formula & space group & functional & computed band-gap energy [eV] & measured \\
\hline
hexagonal Ta$_4$PdS$_8$ & No. 194 & r2SCAN meta-GGA & 0.0 & - \\
FeCoAlSi & Pmmm & HSE06 hybrid DFT & 0.0 & - \\
monoclinic MoV$_3$S$_8$ & No. 8 & HSE06 hybrid DFT & 0.0 & - \\
NaAgBr4 & P21/c & HSE06 hybrid DFT & 1.1 & - \\
cubic YbAgRb$_2$Cl$_6$ & No. 225 & HSE06 hybrid DFT & 2.5 & - \\
cubic PaNiRa$_2$O$_6$ & No. 225 & HSE06 hybrid DFT & 0.0 & - \\
YSc2Zn9 & R-3m & r2SCAN meta-GGA & 0.0 & - \\
C10H16Br6In2P2 & Pm & r2SCAN+rVV10 & 3.8 & - \\
monoclinic CH$_8$N$_3$O$_4$PS & No. 15 & HSE06 hybrid DFT & 4.9 & - \\
monoclinic GaFe$_2$BiO$_6$ & No. 15 & HSE06 hybrid DFT & 3.4 & - \\
CrFe3Pd6 & P21/m & HSE06 hybrid DFT & 0.0 & - \\
Y2MgSe4 & Fd-3m & HSE06 hybrid DFT & 2.2 & - \\
tetragonal Sr$_2$OTe & No. 129 & HSE06 hybrid DFT & 2.8 & - \\
rhombohedral zinc hexathiohypodiphosphate & No. 148 & HSE06 hybrid DFT & 3.2 & Zn2P2S6 (C2/m): band gap 3.5 eV \\
trigonal AlMgKH$_6$ & No. 149 & r2SCAN meta-GGA & 3.6 & - \\
tetragonal Zn$_2$Ir$_2$Ba & No. 139 & r2SCAN meta-GGA & 0.0 & - \\